Simulation summary

LaYSc2O6 (R3) by SevenNet-0 (machine-learned potential) -> energy of formation -3.4 eV per atom
GaAlNP (P3m1) by PBEsol -> lowest optical phonon at the zone centre (negative if imaginary) 115.2 cm⁻¹
Pd3PtAs8 (R-3) by PBEsol -> volume 18 Å³ per atom
BeAlB (F-43m), (110) face, 5.2 Å thick layer by PBEsol -> mean distance to the nearest neighbour 2.092 Å, distance between the film's outermost nuclei 3.639 Å, shortest distance between two atoms 2.041 Å
t-HfO2, (100) face, 5.3 Å thick layer by PBE -> ionization potential 4.6 eV
Ga3AsSb2 (Imm2) by PBEsol -> lattice constant a 4.222 Å, lattice constant b 12.68 Å, lattice constant c 5.973 Å
C15 ZrFe2 (Fd-3m) by PBEsol -> density of states within about 0.4 eV of the Fermi level 0.955 states/eV per atom, spin polarisation near the Fermi level -15.22 %, largest spin moment on one atom 1.730 μB [experiment: ordered moment = 1.56 μB (MgCu2 type, for Fe)]
InTe, (110)-oriented slab, ≈11-Å-thick layer by PBEsol -> work function 4.3 eV
LaNbO4 (I41/a), (001) face, 5.8 Å thick layer by optB88-vdW (remark: doubtful: it includes the strain energy of another functional's geometry) -> surface energy 0.9 J/m²
NbNO (C2/m) by PBE -> calculated band gap 1.8 eV [experiment: NbNO (P21/c): band gap = 2.1 eV (film)]
TiGeO4 (Cmmm), (100) face, 9.6 Å thick layer by HSE06 -> calculated smallest direct gap 2.672 eV
TiAsCl (P3m1), Sc_Ti defect, -1% biaxial strain in the (0001) plane, 1/9 doping by LDA -> calculated gap between filled and empty levels 0.000 eV
In4AlSb2As3 (C2) by PBE -> energy of formation -0.2 eV per atom
TlBiS2 (R-3m), Bi_Tl^{0} defect, 28-atom supercell, referenced to the pure elements by revPBE (remark: doubtful: it includes the strain energy of another functional's geometry) -> defect formation energy 1.1 eV
Co3NiGeSi3 (Pm) by PBE -> density of states within about 0.4 eV of the Fermi level 0.450 states/eV per atom
YScAl4N6 (Cm) by PBE -> bulk modulus 184 GPa
ordered MoS1.5Te0.5 (Cm) by PBE+D3(BJ) -> volume 19 Å³ per atom
InBP2 (R3m), (11-20) face, 7.4 Å thick layer by PBE -> ionization potential 5.0 eV
PtFe (R-3m), (10-10) face, 6.3 Å thick layer by PBEsol -> work function 5.0 eV
TiC (P63/mmc), (0001) face, 12.9 Å thick layer by PBE (remark: doubtful) -> density of states within about 0.2 eV of the Fermi level 0.109 states/eV per atom
Hg5SSe2Te2 (R3m) by PBE (remark: without LO-TO splitting) -> top optical phonon 229 cm⁻¹
ZnCdSiGeO6 (R3) by SCAN -> calculated band gap 2.7 eV
AgSbTe2 (R-3m) by PET-OMAD-S (machine-learned potential) -> volume 27 Å³ per atom [experiment: AgSbTe2 (P4/mmm): volume = 27.91 Å³/atom (293 K, diffraction)]
CsRbPt3S4 (Fmm2) by RPBE (remark: doubtful: it relaxed to a cell whose proportions differ from the given one's by over 8%) -> volume 30 Å³ per atom